| crystal | symmetry | method | result | experimental value |
|---|---|---|---|---|
| GaY₂LaLi₂ | P4/mmm, tetragonal | r2SCAN meta-GGA | maximum phonon frequency ω_max at the Gamma point (no NAC) 313 cm⁻¹; lowest optic-mode frequency ω_opt,min 55 cm⁻¹; vibrational frequency of lanthanum moving in phase with its own copies 65 cm⁻¹ | - |
| NiHo₂B₁₀ | Pbam, orthorhombic | r2SCAN meta-GGA | maximum phonon frequency ω_max at the Gamma point (no NAC) 1263 cm⁻¹; lowest optic-mode frequency ω_opt,min 64 cm⁻¹; r.m.s. frequency √⟨ω²⟩ of the vibrational modes 636 cm⁻¹ | - |
| NaCd12In | P-6 | r2SCAN meta-GGA | maximum phonon frequency ω_max at the Gamma point (no NAC) 202 cm⁻¹; lowest optic-mode frequency ω_opt,min 30 cm⁻¹; vibrational frequency of sodium moving in phase with its own copies 177 cm⁻¹ | - |
| hafnium selenite (Hf(SeO₃)₂) | R-3, rhombohedral | r2SCAN+rVV10 | maximum phonon frequency ω_max at the Gamma point (no NAC) 941 cm⁻¹; position of the strongest Raman peak between 120 and 400 cm⁻¹ 311 cm⁻¹; absolute Raman efficiency of the dominant line in the 120–400 cm⁻¹ window 166.3 10⁻⁹ per cm and steradian; integrated intensity of the strongest Raman peak between 120 and 400 cm⁻¹ relative to the whole spectrum 17 %; total Raman dS/dΩ (non-LO modes, 120–400 cm⁻¹) 268.9 10⁻⁹ per cm and steradian | - |
| hafnia (HfO₂) | P4₂/nmc, tetragonal | r2SCAN meta-GGA | maximum phonon frequency ω_max at the Gamma point (no NAC) 676 cm⁻¹; position of the strongest Raman peak between 120 and 400 cm⁻¹ 313 cm⁻¹; absolute Raman efficiency of the dominant line in the 120–400 cm⁻¹ window 222.1 10⁻⁹ per cm and steradian; integrated intensity of the strongest Raman peak between 120 and 400 cm⁻¹ relative to the whole spectrum 55 %; total Raman dS/dΩ (non-LO modes, 120–400 cm⁻¹) 259.6 10⁻⁹ per cm and steradian | HfO2 (P21/c): highest zone-centre phonon = 773 cm⁻¹ (Raman scattering) |
| cesium fluoride (CsF) | P6₃/mmc, hexagonal | r2SCAN meta-GGA | maximum phonon frequency ω_max at the Gamma point (no NAC) 240 cm⁻¹; strongest IR peak intensity normalized to the sum of all IR intensities 64 %; maximum IR mode intensity 193 km/mol per formula unit; volume-normalized sum of all IR mode intensities 5.64 km/mol per Å³; frequency ω of the phonon with the highest infrared intensity 141 cm⁻¹ | CsF (Fm-3m): highest zone-centre phonon = 127 cm⁻¹ (film, far-infrared transmission) |